Computed values

Compound	Symmetry	System	Functional	Theoretical VBM–CBM gap [eV]	measured
NbW2AlN4 (niobium tungsten aluminum nitride)	P3m1	-	DFT (r2SCAN)	0.0	-
Ba2FeTaO6 (barium iron tantalum oxide)	Fm-3m	same cell size and shape as Ba2AlTaO6	hybrid DFT (HSE06)	2.8	-
ordered Cd0.8Hg0.2Te	R3m	-	TASK	1.0	Cd0.8Hg0.2Te (alloy, F-43m): band gap 1.05 eV (300 K, optical transmission)
TiAs (titanium arsenide)	P-6m2	-3% (0001) biaxial strain	HSE12s	0.0	unstrained TiAs (P63/mmc): band gap 0 eV (metallic, no gap)
Li2MgZnH6 (lithium magnesium zinc hydride)	R3	at p = 6 GPa	r2SCANh	4.0	-
intermetallic Mn5Al2	R-3m	-	hybrid DFT (HSE06)	0.0	-
Cd2S3Se2Zn3	Imm2	+3% (010) biaxial strain	DFT (LDA)	0.8	-
intermetallic Zr3Ga	Pm-3m	same cell size and shape as Zr3Sn	DFT-PBEsol	0.0	-
Br4GeK2	C2/m	-	B3PW91	3.6	-
CaFe2Si2 (calcium iron silicide)	I4/mmm	uniaxial ε_[100] = +2%, ε_⊥ = 0	hybrid DFT (HSE06)	0.0	-
AsClSe	C2/m	at p = 4 GPa	DD-PBE0	1.4	-
LiNaRaSe4Sn	I-4	[001] axis strained uniaxially by +3.6%	TASK	3.0	-
rucklidgeite (Bi2PbTe4)	R-3m	-	r2SCAN+rVV10	0.8	band gap 0.23 eV (an indirect gap, at 17 K, by angle-resolved photoemission, on a single crystal)
2H beta-GaSe	-	-	DD-RSH-CAM	2.3	band gap 2.0 eV
Hf2TiNbN4 (hafnium titanium niobium nitride)	P2/m	-	hybrid DFT (HSE06)	0.0	-
Ba3MgO4 (barium magnesium oxide)	R-3c	-	evGW@r2SCAN	3.7	-
Cs4AuBr3 (cesium gold bromide)	Cmmm	-	hybrid DFT (HSE06)	3.9	-
C5Si4Ti	Imm2	-	GLLB-SC	2.3	-
IrPt3Si8 (iridium platinum silicide)	Pm-3m	-	vdW-DF2	0.0	-
Al3As2N	Imm2	-	rev-vdW-DF2	0.0	-
Ag2CdSiTe4	I-42m	same cell size and shape as Ag2ZnSiTe4	r2SCAN+rVV10	0.8	-
Al4As4SZn	R3m	-	r2SCAN+D3(BJ)-ATM	1.8	-
TaVNi6	Cmmm	+1% uniaxial strain along [100]	DFT (LDA)	0.0	-
SnSe2 (tin selenide)	I-42d	same cell size and shape as GeSe2	DFT (r2SCAN)	1.6	unstrained SnSe2 (P-3m1): band gap 1.03 eV